Calculated properties

Task: estimate the HSE06 result for Hf$_{2}$ZrGa$_{3}$ [No. 65].
Answer: volume 18 Å³ per atom

Q: What does PBEsol give for SrZn3Al4 [P4/mmm]?
A: The volume is 19 Å³ per atom.

Q: What does r2SCAN give for Cd$_{2}$PAt [No. 122]?
A: The volume is 33 Å³ per atom.

Task: estimate the r²SCAN+D3(BJ) result for BiSbSTe$_{2}$ [No. 12].
Answer: volume 31 Å³ per atom

Q: What does rVV10 give for PbAs$_{2}$S$_{4}$ [No. 166]?
A: The volume is 23 Å³ per atom.
Measurements on PbAs2S4 (Pnma) find a volume of 23.16 Å³/atom (diffraction).

Q: What does PBEsol give for Li4Te3S [P1]?
A: The volume is 24 Å³ per atom.

Q: What does HSE06 give for PbCdSn2Se4 [C2/m] (+1.5% biaxial strain in the (010) plane)?
A: The volume is 27 Å³ per atom.

Q: What does WC give for K$_{2}$HgSnSe$_{4}$ [No. 121] (pressure: 4 GPa)?
A: The volume is 25 Å³ per atom.
When K2HgSnSe4 (I-42m) at ambient pressure is measured, the volume is 28.27 Å³/atom (diffraction).

Q: What does PBEsol give for SrCu2S2 [I4/mmm]?
A: The volume is 17 Å³ per atom.

Task: estimate the optB86b-vdW result for Hg$_{2}$Zn$_{2}$STe$_{3}$ [No. 6].
Answer: volume 30 Å³ per atom

Task: estimate the WC result for Ta$_{2}$HfB$_{6}$ [No. 191].
Answer: volume 9 Å³ per atom

Task: estimate the rVV10 result for BiBr$_{3}$ [No. 12].
Answer: volume 36 Å³ per atom
When it is measured, the volume is 36.37 Å³/atom (diffraction).

Q: What does MACE-MPA-0 (machine-learned potential) give for B$_{2}$AsSb [No. 160]?
A: The volume is 16 Å³ per atom.

Task: estimate the r2SCAN result for MgZnO$_{2}$ [No. 115] (pressure: 3 GPa).
Answer: volume 12 Å³ per atom

Q: What does CHGNet 0.3.0 (machine-learned potential) give for MgY$_{2}$Al [No. 225]?
A: The volume is 25 Å³ per atom.

Task: estimate the LDA result for RuPt2 [P-3m1].
Answer: volume 14 Å³ per atom

Task: estimate the PBEsol result for Co$_{3}$IrGe$_{4}$ [No. 6].
Answer: volume 13 Å³ per atom

Q: What does r2SCAN give for CsLiTeBr4Cl2 [C2]?
A: The volume is 37 Å³ per atom.

Task: estimate the r2SCAN result for Ca$_{2}$MgSe$_{3}$ [No. 9].
Answer: volume 32 Å³ per atom

Task: estimate the r2SCAN result for SnSi$_{7}$ [No. 25].
Answer: volume 22 Å³ per atom

Q: What does M06-SX give for MgHg3Te4 [P-43m]?
A: The volume is 35 Å³ per atom.

Task: estimate the EAM (force field) result for TiNiCuAl [F-43m] (at 12 GPa).
Answer: volume 13 Å³ per atom

Task: estimate the AM05 result for YTaN$_{2}$ [No. 194].
Answer: volume 12 Å³ per atom

Q: What does LAK give for Zr$_{2}$Ti$_{2}$GeSi [No. 99] ((001) biaxial strain, ε = -1%)?
A: The volume is 18 Å³ per atom.

Task: estimate the r2SCAN result for Zr3TiS8 [R-3m].
Answer: volume 23 Å³ per atom

Q: What does HSE06 give for KNaAg2C4N4 [P2/m] (at 2 GPa)?
A: The volume is 18 Å³ per atom.

Q: What does rigid-ion Morse (force field) give for Sr2TiZrO6 [C2/m]?
A: The volume is 13 Å³ per atom.

Task: estimate the SCAN+rVV10 result for Pd$_{5}$Pb [No. 155].
Answer: volume 16 Å³ per atom

Task: estimate the PBEsol result for Cd4HgS4Te [I-4m2].
Answer: volume 27 Å³ per atom

Q: What does LDA give for Zn$_{2}$TeSe [No. 115]?
A: The volume is 25 Å³ per atom.

Task: estimate the HSE06 result for Zn$_{2}$SSe [No. 115] (pressure: 4.5 GPa).
Answer: volume 20 Å³ per atom

Task: estimate the HSE06 result for BaB$_{2}$HfO$_{6}$ [No. 148] (under uniaxial strain of +2% in the [11$\bar{2}$0] direction).
Answer: volume 13 Å³ per atom
In the lab, unstrained BaB2HfO6 (R3c) shows a volume of 13.00 Å³/atom (295 K, diffraction).